{"formula": "CdSe", "sg": "R3m", "expt.": "CdSe (P63mc): shear modulus 15.29 GPa (polycrystal, 295 K, from pulse-echo speeds of sound), Young's modulus 41 GPa (polycrystal, 298 K)", "xc": "Stillinger-Weber (force field)", "GH [GPa]": 31.28, "aggregate Young's modulus Y (VRH) [GPa]": 78.54, "stiffness matrix element C11 [GPa]": 97.16, "stiffness matrix element C12 [GPa]": 33.77, "stiffness matrix element C13 [GPa]": 29.65, "stiffness matrix element C33 [GPa]": 101.3}
{"formula": "Ru2RhCo4Ni", "sg": "P4/mmm", "xc": "MACE-MPA-0 (machine-learned potential)", "GH [GPa]": 127.6, "aggregate Young's modulus Y (VRH) [GPa]": 322.1, "stiffness matrix element C11 [GPa]": 355.2, "stiffness matrix element C12 [GPa]": 148.8, "stiffness matrix element C13 [GPa]": 170.6, "stiffness matrix element C33 [GPa]": 341.0}
{"formula": "MgBeMn2Te4", "sg": "R3m", "xc": "HSE", "remark": "not the ground state", "GH [GPa]": 15.18, "aggregate Young's modulus Y (VRH) [GPa]": 40.66, "stiffness matrix element C11 [GPa]": 62.12, "stiffness matrix element C12 [GPa]": 29.38, "stiffness matrix element C13 [GPa]": 29.49, "stiffness matrix element C33 [GPa]": 81.79}
{"formula": "Mo3GeSi5", "sg": "I4mm", "xc": "SevenNet-l3i5 (machine-learned potential)", "GH [GPa]": 88.49, "aggregate Young's modulus Y (VRH) [GPa]": 231.9, "stiffness matrix element C11 [GPa]": 273.9, "stiffness matrix element C12 [GPa]": 201.1, "stiffness matrix element C13 [GPa]": 112.2, "stiffness matrix element C33 [GPa]": 441.8}
{"formula": "half-Heusler ZrNiSn", "sg": "F-43m", "expt.": "shear modulus 75.1 GPa (half-Heusler, isotropic polycrystal, printed as c44, RUS), Young's modulus 187.7 GPa (half-Heusler, polycrystal, RUS)", "xc": "BLYP", "GH [GPa]": 64.38, "aggregate Young's modulus Y (VRH) [GPa]": 162.2, "stiffness matrix element C11 [GPa]": 209.4, "stiffness matrix element C12 [GPa]": 63.96, "stiffness matrix element C44 [GPa]": 59.35}
{"formula": "antifluorite Mg2Ge", "sg": "Fm-3m", "expt.": "shear modulus 46.8 GPa (Voigt average from measured stiffnesses), C11 117.9 GPa (sound velocities), C12 23 GPa (sound velocities), C44 46.5 GPa", "xc": "GGA-PBEsol", "GH [GPa]": 43.36, "aggregate Young's modulus Y (VRH) [GPa]": 102.2, "stiffness matrix element C11 [GPa]": 112.3, "stiffness matrix element C12 [GPa]": 23.24, "stiffness matrix element C44 [GPa]": 42.58, "Hill-averaged Poisson ratio": 0.178}
{"formula": "CsFe2P2", "sg": "I4/mmm", "case": "on the lattice of CsFe2As2", "xc": "PET-OMat-S (machine-learned potential)", "GH [GPa]": 28.25, "aggregate Young's modulus Y (VRH) [GPa]": 64.02, "stiffness matrix element C11 [GPa]": 88.63, "stiffness matrix element C12 [GPa]": 12.66, "stiffness matrix element C13 [GPa]": 10.32, "stiffness matrix element C33 [GPa]": 38.29}
{"formula": "V2Fe", "sg": "I4/mmm", "xc": "PET-OMat-S (machine-learned potential)", "GH [GPa]": 77.51, "aggregate Young's modulus Y (VRH) [GPa]": 205.7, "stiffness matrix element C11 [GPa]": 291.2, "stiffness matrix element C12 [GPa]": 172.9, "stiffness matrix element C13 [GPa]": 133.4, "stiffness matrix element C33 [GPa]": 320.6}
{"formula": "TiNiCo2", "sg": "P4/mmm", "xc": "SevenNet-l3i5 (machine-learned potential)", "remark": "doubtful: it relaxed to a cell whose proportions differ from the given one's by over 8%", "GH [GPa]": 63.15, "aggregate Young's modulus Y (VRH) [GPa]": 168.9, "stiffness matrix element C11 [GPa]": 227.1, "stiffness matrix element C12 [GPa]": 136.2, "stiffness matrix element C13 [GPa]": 152.3, "stiffness matrix element C33 [GPa]": 225.7}
{"formula": "SrPtAl", "sg": "P2_13", "xc": "PET-OMat-S (machine-learned potential)", "GH [GPa]": 15.13, "aggregate Young's modulus Y (VRH) [GPa]": 41.76, "stiffness matrix element C11 [GPa]": 75.04, "stiffness matrix element C12 [GPa]": 49.95, "stiffness matrix element C44 [GPa]": 17.14, "Hill-averaged Poisson ratio": 0.381}
{"formula": "Bi4Se3", "sg": "C2/m", "xc": "GGA-PBEsol", "GH [GPa]": 13.31, "aggregate Young's modulus Y (VRH) [GPa]": 35.09, "Hill-averaged Poisson ratio": 0.319, "longitudinal acoustic velocity (polycrystalline average) [km s⁻¹]": 2.436, "transverse sound velocity vt of the polycrystalline aggregate [km s⁻¹]": 1.256, "ΘD (elastic) [K]": 134.5}
{"formula": "HfRhNiZn", "sg": "I-4m2", "xc": "PET-OMat-S (machine-learned potential)", "GH [GPa]": 54.40, "aggregate Young's modulus Y (VRH) [GPa]": 147.2, "stiffness matrix element C11 [GPa]": 202.7, "stiffness matrix element C12 [GPa]": 135.2, "stiffness matrix element C13 [GPa]": 153.8, "stiffness matrix element C33 [GPa]": 208.6}
{"formula": "PtCo4Ni3", "sg": "P3m1", "xc": "PET-OMat-S (machine-learned potential)", "GH [GPa]": 91.75, "aggregate Young's modulus Y (VRH) [GPa]": 239.3, "stiffness matrix element C11 [GPa]": 355.7, "stiffness matrix element C12 [GPa]": 153.7, "stiffness matrix element C13 [GPa]": 113.2, "stiffness matrix element C33 [GPa]": 360.8}
{"formula": "CsMg2Cd2As3", "sg": "Pmmm", "xc": "PET-MAD-S 1.6 (machine-learned potential)", "GH [GPa]": 20.55, "aggregate Young's modulus Y (VRH) [GPa]": 50.71, "Hill-averaged Poisson ratio": 0.234, "longitudinal acoustic velocity (polycrystalline average) [km s⁻¹]": 3.511, "transverse sound velocity vt of the polycrystalline aggregate [km s⁻¹]": 2.069, "ΘD (elastic) [K]": 226.7}
{"formula": "Y2AsTe", "sg": "R-3m", "xc": "PET-OMat-S (machine-learned potential)", "GH [GPa]": 38.66, "aggregate Young's modulus Y (VRH) [GPa]": 97.22, "stiffness matrix element C11 [GPa]": 116.4, "stiffness matrix element C12 [GPa]": 34.69, "stiffness matrix element C13 [GPa]": 48.84, "stiffness matrix element C33 [GPa]": 103.0}
{"formula": "SrCa4Mg", "sg": "P4/mmm", "xc": "MACE-MPA-0 (machine-learned potential)", "GH [GPa]": 10.20, "aggregate Young's modulus Y (VRH) [GPa]": 25.87, "stiffness matrix element C11 [GPa]": 32.98, "stiffness matrix element C12 [GPa]": 7.60, "stiffness matrix element C13 [GPa]": 15.89, "stiffness matrix element C33 [GPa]": 22.93}